Simulation summary

crystal	space group	system	functional	remark	result	measured
ZrSr2GeS6	P-3m1	at 4.5 GPa	DFT (PBEsol)	-	a 6.463 angstrom; unit cell dimension c 5.669 angstrom; mass density 4.303 g/cm³; mean nearest-neighbor separation 2.540 angstrom; average distance from the Ge site to its 6 nearest neighbors 2.382 angstrom	-
TiZr3O8	Amm2	at 4 GPa	mBJ	doubtful	average electron effective mass 3.48 m0	-
NbTaAsP	Pc	-0.8% biaxial strain in the (010) plane	DFT (PBE)	-	E_strained − E_unstrained 3.049 meV/atom; average in-plane stress (σ_xx + σ_yy)/2 (tensile > 0) -3.506 GPa	-
PdLi2O2	C2/m	-	DFT (PBE)	-	ΔH_f -1.14 eV atom⁻¹	-
Bi2HfMg	R-3m	-	PET-OMAD-S (machine-learned potential)	-	average volume per atom 26.6 Å³/atom	-
AuBiCl4	Cmmm	-	rev-vdW-DF2	-	ΔH_f -0.70 eV atom⁻¹	-
Y3CF5	P-62m	at 2 GPa	r2SCAN meta-GGA	-	average volume per atom 14.0 Å³/atom	-
WTaSe2Te2	P3m1	-	DFT (PBE)	-	DOS within ~0.2 eV of E_F 0.520 states/eV per atom	-
ZrVO4	Pmc21	-	PET-OMat-S (machine-learned potential)	-	VRH shear modulus G 21.68 GPa; polycrystalline Young's modulus (Hill) 58.34 GPa; VRH Poisson's ratio 0.345; longitudinal acoustic velocity (polycrystalline average) 5.507 km/s; v_t (polycrystal) 2.676 km/s; Debye temperature (elastic) 336.4 K	-
Ni2MgP	Pnma	-1% uniaxial strain along [001]	DFT (PBEsol)	-	a 6.410 angstrom; lattice constant b 6.290 angstrom; unit cell dimension c 4.921 angstrom; mass density 5.781 g/cm³; mean nearest-neighbor separation 2.316 angstrom; smallest first-neighbour distance of nickel 2.225 angstrom	Ni2MgP (Pnma): a = 6.477, b = 6.364, c = 5.001 Å (Guinier X-ray powder diffraction, on the paper's own axes)
Mg4ZrSnO8	F-43m	-	rigid-ion Morse (force field)	-	longitudinal acoustic velocity (polycrystalline average) 6.662 km/s; v_t (polycrystal) 2.765 km/s; Debye temperature (elastic) 407.4 K	-
Pd (palladium)	-	-	CHGNet 0.3.0 (machine-learned potential)	-	VRH shear modulus G 30.65 GPa; polycrystalline Young's modulus (Hill) 86.48 GPa; second-order elastic constant C11 183.0 GPa; second-order elastic constant C12 150.3 GPa; second-order elastic constant C44 46.63 GPa; VRH Poisson's ratio 0.411	shear modulus 48.1 GPa (293 K), Young's modulus 112 GPa, C11 221 GPa (fcc, single crystal), C12 176 GPa (fcc, 298 K), C44 71.73 GPa (fcc, single crystal, 300 K, adiabatic), Poisson's ratio 0.39 (296 K, annealed)
Al2PSb	P-4m2	-	PET-OMat-S (machine-learned potential)	-	ΔH_f -0.32 eV atom⁻¹	-
Cu3InO2	R-3m	at 5 GPa	DFT (PBEsol)	-	DOS within ~0.2 eV of E_F 0.113 states/eV per atom	-
GeSiCSn	Pmm2	at 8 GPa	DFT-LDA	-	DOS within ~0.2 eV of E_F 0.246 states/eV per atom; mean Fermi speed 8.753 10⁵ m/s	-
Th2BiN2	I4/mmm	-	PET-OMat-S (machine-learned potential)	-	bulk modulus 67 GPa	-